Computed values

BiCuO₄ (Cmmm, orthorhombic), -0.5% biaxial strain in the (001) plane
functional: PBEsol
cell volume per atom: 11.6 Å³ per atom

CuAu-ordered CuGaS2 (P-4m2)
functional: LDA
cell volume per atom: 17.7 Å³ per atom
experimental value: CuGaS2 (I-42d): volume 18.72 Å³/atom (diffraction)

rhombohedral BN
functional: r2SCAN+rVV10
cell volume per atom: 8.7 Å³ per atom
experimental value: BN (F-43m): volume 5.91 Å³/atom (diffraction)

La₄Sc (R3̄m, rhombohedral), at 0.5 GPa
functional: PBEsol
cell volume per atom: 31.1 Å³ per atom

Ba₄Tl₃InBi₃As (Cm, monoclinic)
functional: r2SCAN
cell volume per atom: 38.8 Å³ per atom

BaTiP₂S₈ (P3̄, trigonal), +3% biaxial strain in the (0001) plane
functional: PET-OMat-S+D3(BJ) (machine-learned potential)
cell volume per atom: 21.9 Å³ per atom

GaSc₂In₃N₆ (P3m1, trigonal)
functional: PBEsol
cell volume per atom: 11.6 Å³ per atom

SnCd₃SeTe₃ (R3m, rhombohedral)
functional: PET-OMAD-S (machine-learned potential)
cell volume per atom: 26.6 Å³ per atom

Sc₄N₃ (Pm3̄m, cubic)
functional: PET-MAD-S 1.6 (machine-learned potential)
cell volume per atom: 12.9 Å³ per atom

ThOsH6 (R-3m), at 4 GPa
functional: PBEsol+SOC
cell volume per atom: 8.0 Å³ per atom

PdF₃ (R3̄c, rhombohedral)
functional: HSE12s
remark: doubtful: it relaxed to a cell whose proportions differ from the given one's by over 8%
cell volume per atom: 15.1 Å³ per atom
experimental value: volume 12.78 Å³/atom (diffraction)

Y₆BiO₁₂ (R3̄, rhombohedral), -2.4% uniaxial strain along [0001]
functional: r2SCAN
cell volume per atom: 13.8 Å³ per atom

Ba₂AgSi (R3m, rhombohedral)
functional: HSE06
cell volume per atom: 41.8 Å³ per atom

La₂Y₃Ta₂O₁₂ (C2/m, monoclinic)
functional: r2SCAN+D3(BJ)-ATM
cell volume per atom: 14.1 Å³ per atom

CdPd₅As (P4/mmm, tetragonal)
functional: HSE06
cell volume per atom: 16.1 Å³ per atom

ZrNbAl (P6₃/mmc, hexagonal)
functional: HSE06
cell volume per atom: 18.6 Å³ per atom

SiGe₃ (R3m, rhombohedral), +1.5% biaxial strain in the (0001) plane
functional: HSE06
cell volume per atom: 22.7 Å³ per atom

ScPt₂Ga₄ (R3̄m, rhombohedral)
functional: vdW-DF3-opt2
cell volume per atom: 16.7 Å³ per atom

TaNbBi₂ (Pmm2, orthorhombic)
functional: HSE06
cell volume per atom: 22.5 Å³ per atom

NiPt₅Cu₄Ga₂ (C2/m, monoclinic), at 4 GPa
functional: r2SCAN
cell volume per atom: 13.2 Å³ per atom

InS (Pnnm, orthorhombic), +0.5% biaxial strain in the (100) plane
functional: r2SCAN+rVV10
cell volume per atom: 23.7 Å³ per atom
experimental value: unstrained InS (Pnnm): volume 23.29 Å³/atom (diffraction)

PbGe₂ (Cm, monoclinic)
functional: PET-OMat-S (machine-learned potential)
cell volume per atom: 30.0 Å³ per atom

SrAl₂Po₄ (I422, tetragonal)
functional: PET-MAD-S 1.6 (machine-learned potential)
cell volume per atom: 36.3 Å³ per atom

CoPb2 (I4/mcm)
functional: vdW-DF3-opt1
cell volume per atom: 20.5 Å³ per atom